r²SCAN run on Sc₂InS₄ (Fd-3m, no. 227) finished: volume = 22.6 Å³ per atom
optB88-vdW run on antimonyl chloride (R-3, no. 148) finished: volume = 24.4 Å³ per atom; vs measured: SbOCl (P21/c): volume = 22.66 Å³/atom (diffraction)
r2SCAN+rVV10 run on LiZr₂RhIrCuSn₂ (P-4m2, no. 115) finished: volume = 16.6 Å³ per atom
r2SCAN+rVV10 run on In2(PCl3)(PF6)2 (R3) finished: volume = 19.7 Å³ per atom